{"compound": "4H-germanium", "system": "sheared by +1.8% between the [11̄00] and [112̄0] axes", "method": "PET-MAD-S 1.6 (machine-learned potential)", "remark": "without LO-TO splitting", "top optical phonon [cm⁻¹]": 288, "expt.": "unstrained Ge (diamond type, Fd-3m): highest zone-centre phonon = 301 cm⁻¹ (Raman scattering)"}
{"compound": "InBN2", "space_group": "P-4m2", "method": "WC", "computed band gap [eV]": 0.8}
{"compound": "InScSiS", "space_group": "No. 156", "method": "vdW-DF-cx", "lowest optical phonon at the zone centre (negative if imaginary) [cm⁻¹]": 82.83}
{"compound": "SrGd2O4", "space_group": "Pnma", "method": "PBE+U", "largest spin moment on one atom [μB]": 6.840, "expt.": "ordered moment = 6.8 μB (for Gd, 1.6 K, powder neutron diffraction)"}
{"compound": "SnGeTe2", "space_group": "Cm", "method": "GGA-PBEsol", "volume [Å³ per atom]": 28}
{"compound": "CuSrBaO₃", "space_group": "No. 44", "system": "under biaxial strain of +2% in the (001) plane, other dimensions fixed", "method": "SevenNet-0+D3(BJ) (machine-learned potential)", "energy relative to the unstrained cell [meV/atom]": 7.577, "mean in-plane stress, positive in tension [GPa]": 3.616}
{"compound": "PbSi₅C₂Ge₄", "space_group": "No. 8", "method": "GFN1-xTB (tight binding)", "shear modulus (Hill average) [GPa]": 44.71, "Young's modulus (Hill average) [GPa]": 114.9, "Poisson's ratio (Hill average)": 0.285, "longitudinal speed of sound in a polycrystal [km/s]": 5.639, "transverse speed of sound in a polycrystal [km/s]": 3.093, "elastic Debye temperature [K]": 380.7}
{"compound": "skutterudite iron triantimonide", "system": "sheared by +1.5% between the [110] and [001] axes", "method": "MACE-MPA-0 (machine-learned potential)", "energy relative to the unstrained cell [meV/atom]": 0.651, "shear stress [GPa]": 0.584}